Calculated properties

compound, symmetry, system, theory, volume per atom [Å3/atom], lab value
Co₃Ge₂SiTi₃, P-62m, -3% equibiaxial strain in (0001), PBEsol, 12.6, -
WC-type niobium nitride, P-6m2, [0001] axis strained uniaxially by +1%, WC, 10.8, unstrained NbN (P-6m2): volume = 10.44 Å³/atom (diffraction)
Al₃NPSb, P3m1, [11-20] axis strained uniaxially by -1.5%, LDA, 18.6, -
Ca₂O₆PbZr, Fm-3m, -, LAK, 14.6, -